formula; symmetry; case; theory; remark; result; measured
orthorhombic La2Mg3Ag9 intermetallic; C222, #21; -; DFT (r2SCAN); -; "modulus of rigidity 26 GPa; elastic modulus 70 GPa"; -
trigonal HfTiN (hafnium titanium nitride); P-3m1, #164; -; DFT (r2SCAN); -; net magnetization 0.00 μ_B/atom; -
orthorhombic LaNi5Ge3 (lanthanum nickel germanide); Cmcm, #63; -; DFT (PBEsol); -; heat of formation -0.56 eV per atom; -
B2 TmIr; -; -; DFT (r2SCAN); -; "theoretical density 15.91 g/cm3; energy above the convex hull of competing phases -48 meV per atom; Fermi-level density of states 0.34 per eV per atom"; -
LaIn2Se4; R-3m; -; rev-vdW-DF2; -; cell volume per atom 32.2 Å^3/atom; -
tetragonal Ba16Hf7WO32 (barium hafnium tungsten oxide); P4/mmm, #123; -; DFT (PBEsol); -; calculated E_gap 0.08 eV; -
cubic HfSn intermetallic; P2_13, #198; -; DFT (r2SCAN); -; cell volume per atom 22.5 Å^3/atom; volume = 21.88 Å³/atom (diffraction)
orthorhombic Li1 O4 Si1 V1; Cmcm, #63; -; r²SCAN+U; -; net magnetization 0.00 μ_B/atom; -
triclinic La10Bi8O27 (lanthanum bismuth oxide); P1, #1; -; a fit to the RPA's screening (on r²SCAN's bands); -; inverse screening length μ 1.30 Å⁻¹; -
Pm2InTe; Fm-3m; -; DFT (r2SCAN); "4f moments left out; the magnetic order is undecided"; net magnetization 0.03 μ_B/atom; -
CeMo2Si2C; P4/mmm; (001) surface; DFT (r2SCAN); -; "DFT-r2SCAN adsorption energy of atomic hydrogen -0.52 eV; OH adsorption energy using the regularized-restored SCAN (r²SCAN) functional -1.466 eV; difference in adsorption energy (H minus OH) at the r2SCAN level 0.95 eV"; -
Ti3Zn2O; P4132; -; r²SCAN+rVV10; the magnetic order is undecided; "maximum on-site magnetic moment 0.30 μB; magnetisation μ0M 0.22 T; abs(P(EF)) 39 %; min(E_non-FM) − EFM 2 meV per magnetic atom"; -
orthorhombic ZrNiSi (zirconium nickel silicide); Pnma, #62; (210) slab, nonmagnetic calculation; DFT (r2SCAN); -; workfunction 4.25 eV; -
hexagonal YRh2 intermetallic; P6_3/mmc, #194; (21-30) slab; r²SCAN+rVV10; -; workfunction 3.71 eV; -
hexagonal Ti4AlC3 (titanium aluminum carbide); P6_3/mmc, #194; -; DFT (r2SCAN); -; "theoretical density 4.38 g/cm3; atomization energy per atom 6.56 eV per atom; Fermi-level density of states 0.233 per eV per atom"; -
Hf6N; P-31c; (11-23) surface; DFT (r2SCAN); -; workfunction 3.58 eV; -
Bi2MgSnO6; P21/c; -; hybrid DFT (HSE06); -; calculated E_gap 4.02 eV; -
rhombohedral PbSnTe2 (lead tin telluride); R-3m, #166; (10-14) slab; HSE06, as a correction to r²SCAN+rVV10; about 0.5 eV less on a face of like energy; "ionization energy (HSE06) 4.44 eV; electron affinity χ of the lowest-energy surface calculated with HSE06 3.79 eV"; -
orthorhombic NaCdBi intermetallic; Pnma, #62; -; r²SCAN+rVV10; -; heat of formation -0.32 eV per atom; -
rhombohedral RbSrCl3 (rubidium strontium chloride); R-3, #148; (0001) slab, atoms: as cut; DFT (r2SCAN); -; "semilocal IP 5.63 eV; semilocal electron affinity χ = E_vac − EC -0.30 eV"; -
B1 PbS; -; point defect Al_{i}; the study of a defect (r²SCAN+rVV10, against HSE06's band edges); -; "defect formation energy at mid-gap under the most favorable growth conditions 1.19 eV; interstitial E_f at EF = Eg/2 (elemental chemical potential) -0.09 eV"; -
Zr2TaGe2; P4/mbm; -; r²SCAN+rVV10; -; "elongation of the equilibrium crystal shape 1; equilibrium crystal shape (ECS) flatness 1.01; average surface energy γ_avg of the Wulff particle 2.29 J/m^2; formation energy E_f of 5 nm NPs -0.489 eV per atom; equilibrium morphology sphericity 0.96"; -
orthorhombic SrSnO3; Pnma; -; hybrid DFT (HSE06); -; heat of formation -2.27 eV per atom; -
tetragonal ordered Cd0.5Zn0.5Te; I-42d, #122; -; hybrid DFT (HSE06); -; calculated E_gap 1.81 eV; -